Calculated properties

## GeSn2N4 (space group Pm), Al substituting for Sn (site 1 of 4), 12.5% Al
GGA-PBE results
lattice parameter along the a axis: 8.508 Å
b lattice parameter: 3.306 Å
c: 8.552 Å
avg. dopant–NN distance (4 neighbors): 1.924 Å
per-atom volume change ΔV/V_0: -1.890 %

## ZrN(10-10) slab (space group No. 194), 10.9 Å thick film
LDA results
mean nearest-neighbour distance: 2.213 Å
z_max − z_min of the slab's atomic positions: 9.531 Å
closest atom–atom distance: 2.170 Å

## Fe2CoNi(001) slab (space group No. 63), 4.1 Å thick film
GGA-PBE results
mean nearest-neighbour distance: 2.380 Å
z_max − z_min of the slab's atomic positions: 2.201 Å
closest atom–atom distance: 2.372 Å

## NiPt2Fe3 (space group No. 12)
EAM (force field) results
arithmetic mean of the Voigt and Reuss shear moduli: 39.73 GPa
Young's modulus E in the Hill approximation: 111.1 GPa
maximum zone-centre phonon frequency ω_max of the modelled cell: 263.5 1/cm
energy of mixing ΔE_mix (reference states: NiFe and PtFe, both in space group R-3m): -35.50 meV atom⁻¹
ν_VRH: 0.398
longitudinal wave speed c_L in a polycrystal: 4.046 km s⁻¹

## CdZnS2 (space group No. 115), V_S^×, supercell size: 32 atoms, reference: pure elements
GGA-PBEsol results
E_form: 2.73 eV

## SnPbSi2Ge4 (space group No. 8)
GGA-PBE results
polycrystalline shear wave velocity: 2.530 km s⁻¹
θ_D^el: 280.8 K

## karrooite (MgTi2O5) (space group No. 63)
SevenNet-0 (machine-learned potential) results
E_f: -3.04 eV atom⁻¹
observed: formation enthalpy = -2509.3 kJ/mol (298 K, solution calorimetry)

## half-Heusler MgPtSb(110) slab (space group No. 216), 11.2 Å thick film
LDA results
N(E) within ~0.2 eV of E_F: 0.400 states/eV per atom

## WS2, neutral W vacancy in a sheet, under +1.2% of biaxial strain in its plane, 36-atom cell
GGA-PBE results
valence band maximum below the vacuum level: 5.62 eV

## NiCuAl2 (space group No. 123)
SevenNet-0 (machine-learned potential) results
remark: doubtful: it relaxed to a cell whose proportions differ from the given one's by over 8%
V/N: 12.8 Å³/atom

## cubic perovskite KZnF3 (space group Pm-3m), Cd substituting for Zn, 1 in 8
MACE-MPA-0 (machine-learned potential) results
substitutional energy: 0.72 eV

## NiCu5, slab model of the (010) surface, ca. 11 Å thick, outermost copper exchanged for iron
WC results
theoretical E_gap: 0.00 eV

## Pb3Hf2TiO9 (space group No. 156)
GGA-PBEsol results
remark: doubtful
c: 7.104 Å

## SnGe3 (space group No. 1), Ge_Sn^× (next to 3 Ge and 1 Sn), Sn-rich limit, 24-atom supercell
LAK results
remark: doubtful: it includes the strain energy of another functional's geometry
E_form: -0.58 eV

## K2PdCl6 (space group Fm-3m)
HSEsol results
theoretical largest energy gap near the Fermi level: 2.250 eV
theoretical E_LUMO − E_HOMO: 2.250 eV

## Ca4In2N (space group I41/amd)
r²SCAN results
N(E) within ~0.4 eV of E_F: 0.272 states/eV per atom

## MnFeGe4, slab model of the (100) surface, roughly 9 angstroms thick
GGA-PBE results
magnetic moment: 0.53 μB/atom

## Co3NiB2 (space group No. 42)
GGA-PBE results
N(E) within ~0.4 eV of E_F: 1.055 states/eV per atom
spin polarization near the Fermi level: -41.47 %
highest spin magnetic moment among all atomic sites: 0.799 μB

## wurtzite SiC(11-20) slab, hydrogen-terminated film, 7.7 Å thick
r²SCAN results
valence band maximum below the vacuum level: 5.34 eV

## LiBiCl2Br2 (space group No. 65), nanosheet, layer count 3
PBE0@PBE results
E_vac − E_CBM: 3.53 eV

## ScGe (space group Cmcm), (010) surface, 5.1 Å film
GGA-PBE results
vacuum work function: 2.95 eV

## Ti4C3N (space group R-3m), (11-20) surface, 4.5 Å film
GGA-PBEsol results
vacuum work function: 3.95 eV

## hcp La (space group P63/mmc)
WC results
N(E) within ~0.2 eV of E_F: 1.838 states/eV per atom
avg. Fermi velocity v_F: 3.569 10⁵ m/s

## SrCa3O4(010) slab (space group No. 12), 3.4 Å thick film
PBE+D3 results
valence band maximum below the vacuum level: 3.61 eV

## HfZrO4 (space group No. 7), Hf_Zr^×, supercell of 24 atoms
GGA-PBEsol results
average outward relaxation of the first-neighbor shell around the defect: -0.015 Å
maximum host-atom displacement Δr_max: 0.021 Å

## K2NiF4-type Cs2CdCl4
GGA-PBE results
E_f: -1.67 eV atom⁻¹
observed: formation enthalpy = -1326 kJ/mol (powder, 298.1 K, solution calorimetry)

## rock salt YN(110) slab (space group No. 225), 5.1 Å thick film
SCAN results
theoretical E_gap: 0.00 eV
observed: bulk YN (Fm-3m): band gap = 1.5 eV

## SiSn (space group No. 166), Al_Sn, with 25% aluminum
GGA-PBEsol results
lattice parameter along the a axis: 4.039 Å
c: 21.43 Å
avg. dopant–NN distance (4 neighbors): 2.595 Å
per-atom volume change ΔV/V_0: -5.455 %

## Sc3InN4 (space group P4/mmm)
LDA results
theoretical E_g (direct): 0.232 eV

## LiNiAl2 (space group No. 225), V_Ni^×, supercell size: 32 atoms, reference: pure elements
SevenNet-0 (machine-learned potential) results
E_form: 1.95 eV

## Ruddlesden-Popper Ba2SnO4(001) slab, 19.8 Å thick film
HSE06@PBE results
valence band maximum below the vacuum level: 5.01 eV

## Bi2Se2Te, Se_Te^× in a sheet, supercell of 35 atoms
GGA-PBE results
thickness between the outermost atoms: 7.305 Å
average outward relaxation of the first-neighbor shell around the defect: -0.089 Å
maximum host-atom displacement Δr_max: 0.092 Å